Computed values

Calculations on orthorhombic CuC4N3 (space group Ima2, no. 46) with SevenNet-0+D3(BJ) (machine-learned potential) (remark: doubtful: it relaxed to a cell whose proportions differ from the given one's by over 8%) yield a V/N of 14.2 Å³ per atom.
With DFT-r2SCAN, we obtain for orthorhombic intermetallic Mn4CoNi3 (space group Fmm2, no. 42) (remark: not the ground state; doubtful) a V/N of 10.3 Å³ per atom.
Calculations on orthorhombic Ag2Nb3Se6Te (space group Amm2, no. 38) with MACE-MPA-0 (machine-learned potential) yield a V/N of 23.1 Å³ per atom.
Calculations on RuAsSe (space group P21/c) with PET-OMat-S (machine-learned potential) yield a V/N of 18.0 Å³ per atom.
With DFT-HSE06, we obtain for Ca2MoN3 (space group P-1) a V/N of 15.0 Å³ per atom.
Calculations on monoclinic ordered LaPdAl0.5Ga1.5Ge (space group C2, no. 5) with DFT-r2SCAN yield a V/N of 19.6 Å³ per atom.
Calculations on monoclinic In4Ga2Sb5P (space group C2, no. 5) with DFT-r2SCAN yield a V/N of 25.6 Å³ per atom.
Calculations on Au2SnBi2 (space group P21/m) with DFT-r2SCAN yield a V/N of 27.0 Å³ per atom.
With DFT-PBEsol, we obtain for Cs2RuO2Cl4 (space group I4/mmm) a V/N of 28.3 Å³ per atom.
With DFT-PBEsol, we obtain for orthorhombic intermetallic Au5Ag2Al (space group Pbam, no. 55) a V/N of 16.7 Å³ per atom.
With DFT (LDA), we obtain for orthorhombic ordered GaP0.5Sb0.5 (space group Pmc21, no. 26) a V/N of 23.6 Å³ per atom.
With DFT-r2SCAN, we obtain for W6Mo (space group I4/mmm) a V/N of 15.9 Å³ per atom.
Calculations on orthorhombic intermetallic Pd2Au3In8 (space group Cmmm, no. 65) with DFT-PBEsol yield a V/N of 21.3 Å³ per atom.
With DFT-PBEsol, we obtain for V6AlFeN2 (space group Amm2) a V/N of 11.2 Å³ per atom.
With DFT-HSE06, we obtain for tetragonal CdRh4Zn2Ge (cadmium rhodium zinc germanide) (space group P4/mmm, no. 123) a V/N of 14.1 Å³ per atom.
With DFT-PBEsol, we obtain for hexagonal Ag2V3S6Se (space group P-62m, no. 189) a V/N of 16.5 Å³ per atom.
Calculations on monoclinic GdCoB2 (gadolinium cobalt boride) (space group Cc, no. 9) with DFT-PBEsol yield a V/N of 13.3 Å³ per atom.
Calculations on TiCrAlC (space group P-6m2) with DFT-r2SCAN yield a V/N of 12.3 Å³ per atom.
With N12, we obtain for hexagonal Zr6Al2P (zirconium aluminum phosphide) (space group P-62m, no. 189) a V/N of 19.9 Å³ per atom.
With MACE-MPA-0 (machine-learned potential), we obtain for orthorhombic B3AlNAs3 (space group Amm2, no. 38) a V/N of 13.4 Å³ per atom.
With PET-OMAD-S (machine-learned potential), we obtain for hexagonal intermetallic Ru5Pt (space group P-6m2, no. 187) a V/N of 13.6 Å³ per atom.
With DFT-HSE06, we obtain for monoclinic ordered AgGaS0.5Te1.5 (space group C2, no. 5) a V/N of 28.3 Å³ per atom.
Calculations on tetragonal intermetallic Yb2PdPt5 (space group I4/mmm, no. 139) with PET-OMat-S (machine-learned potential) yield a V/N of 17.0 Å³ per atom.
With CHGNet 0.3.0 (machine-learned potential), we obtain for 3R-AgNiO2 (space group R-3m) a V/N of 12.1 Å³ per atom. As measured, it has a volume of 11.45 Å³/atom (diffraction).